DFT results

At the HSE level, SrFeO4 (space group I41/amd) shows a calculated band gap of 3.15 eV. At the HSE level, CsAlO2 (space group Fd-3m) shows a calculated band gap of 6.22 eV. At the r²SCAN level, RbCu2PaS4 (space group C2/m) shows a calculated band gap of 0.92 eV. At the HSE level, GaPO4 (space group P21/c) shows a calculated band gap of 6.72 eV. Experimentally, GaPO4 (P3121) has a band gap of 7.1 eV. At the DD-RSH-CAM with spin-orbit coupling level, As2O5 (space group C2/c) shows a calculated band gap of 5.77 eV. At the optB86b-vdW level, In2GeS2 (space group P-3m1) shows a calculated band gap of 0.29 eV. According to G0W0 with spin-orbit coupling, scheelite-type CaMoO4 (space group I41/a) has a calculated band gap of 5.67 eV. Measurements on CaMoO4 (I41/a) find a band gap of 3.87 eV (powder, optical band gap). At the HSE level, Sr3Ca3Sc2Ir2O12 (space group R32) shows a calculated band gap of 3.89 eV. At the DD-RSH-CAM with spin-orbit coupling level, HfWSe4Cl2 (space group C2) shows a calculated band gap of 1.33 eV. At the r²SCAN level, Nb3Os2Ir3 (space group P42/n) shows a calculated band gap of 0.00 eV. At the an optimally tuned hybrid with spin-orbit coupling level, Ba27O26(O2) (space group I4/mmm) shows a calculated band gap of 4.00 eV. At the HSE level, CaMg9Si10As20 (space group P21) shows a calculated band gap of 2.10 eV. At the HSE level, Ga2Ge2O7 (space group P2/m) shows a calculated band gap of 3.83 eV. According to r2SCAN+rVV10, SrThSb (space group I4/mmm) has a calculated band gap of 0.00 eV. According to HSE, Al4B6O15 (space group P21) has a calculated band gap of 6.76 eV. At the HSE level, Ca2PtTiSi2O10 (space group Pc) shows a calculated band gap of 2.47 eV. At the r2SCAN+rVV10 level, Mg2SnS4 (space group Fd-3m) shows a calculated band gap of 0.97 eV. In experiments on Mg2SnS4 (orthorhombic, Pnma), the band gap is 2.05 eV (approximate). At the r²SCAN level, Maddrell's salt (NaPO3) (space group P21/c) shows a calculated band gap of 6.04 eV. According to r²SCAN, Ba2AcZr3AsO8 (space group P4/nmm) has a calculated band gap of 1.46 eV. According to HSE, AgSbO3 (space group R-3c) has a calculated band gap of 1.05 eV. Measurements on AgSbO3 (R-3) find an optical gap of 2.5 eV (at room temperature, by spectroscopic ellipsometry, on a pressed pellet). According to HSE, NaAlTe2 (space group Fdd2) has a calculated band gap of 3.02 eV. According to HSE, Li3CuGa2Al2Ge8N16 (space group Pm) has a calculated band gap of 2.44 eV. At the evGW0 level, Sr4SnO6 (space group R-3c) shows a calculated band gap of 5.55 eV. At the HSE level, SiAs4Se8 (space group F-43m) shows a calculated band gap of 1.03 eV.